DFT results

When tetragonal InAl2P3 (space group I-4m2, tetragonal) is calculated with MS-B86bl, the volume per atom is 22.5 Å³/atom.

When Ca2ThS4 (space group Cmmm) is calculated with SevenNet-0 (machine-learned potential), the isotropic shear modulus μ (Hill approximation) is 21.87 GPa, the Hill-averaged Young's modulus is 55.22 GPa, the highest phonon frequency at q = 0 for the cell used in the calculation is 288.3 cm⁻¹, the Voigt-Reuss-Hill Poisson ratio ν_VRH is 0.263, the polycrystalline P-wave velocity is 4.232 km/s and the polycrystalline shear wave velocity is 2.402 km/s.

We ran r2SCAN+rVV10 on monoclinic CoSbS4 (space group C2/m, monoclinic) and found that its conduction-band effective mass is 1.13 m_e.

We ran optB88-vdW on rhombohedral tantalum diselenide (space group R-3m, rhombohedral) (+3% biaxial strain in the (0001) plane) and found that its density of states within about 0.2 eV of the Fermi energy is 0.680 states/eV per atom, its average Fermi velocity is 4.102 10⁵ m/s, its strain energy per atom is 18.56 meV per atom and its average in-plane normal stress (+ tensile, − compressive) is 4.003 GPa.

When trigonal La3Sb2S (space group P-3m1, trigonal) is calculated with DFT-PBEsol, the volume per atom is 30.4 Å³/atom.

When orthorhombic CuInSSe (space group I212121, orthorhombic) (-2.25% uniaxial strain along [001], other dimensions held) is calculated with B3PW91, the theoretical minimum vertical band gap is 1.322 eV, the strain energy per atom is 3.556 meV per atom and the uniaxial stress σ (positive in tension) is -1.330 GPa. Experiment gives unstrained CuInSSe (I-42d) a band gap of 1.25 eV (powder, diffuse reflectance).

When cooperite (platinum(II) sulfide) (at 3 GPa) is calculated with DFT-PBEsol, the volume per atom is 17.9 Å³/atom. Experiment gives PtS (P42/mmc) at ambient pressure a volume of 18.36 Å³/atom (diffraction).

We ran SevenNet-0 (machine-learned potential) on tetragonal Sr2GeAl7 (space group P-4m2, tetragonal) and found that its isotropic shear modulus μ (Hill approximation) is 11.59 GPa, its Hill-averaged Young's modulus is 32.26 GPa, its single-crystal elastic constant C11 is 66.52 GPa, its single-crystal elastic constant C12 is 31.97 GPa, its single-crystal elastic constant C13 is 45.73 GPa and its single-crystal elastic constant C33 is 79.13 GPa.

When monoclinic ordered Sr0.5Ca0.5O2 (space group C2, monoclinic) is calculated with DFT (r2SCAN), the hole effective mass mh* harmonically averaged over directions is 1.586 m_e.

We ran hybrid DFT (HSE06) on MoIr5 (space group Cmmm) (at 4 GPa) and found that its density of states within about 0.2 eV of the Fermi energy is 0.487 states/eV per atom.

We ran r2SCAN+D3(BJ) on Nb2OSe3 (space group P3m1) and found that its density of states within about 0.2 eV of the Fermi energy is 0.945 states/eV per atom.

When trigonal K2AgIrCl6 (space group P-3m1, trigonal) (+1% uniaxial strain along [1-100]) is calculated with hybrid DFT (HSE06), the volume per atom is 29.2 Å³/atom.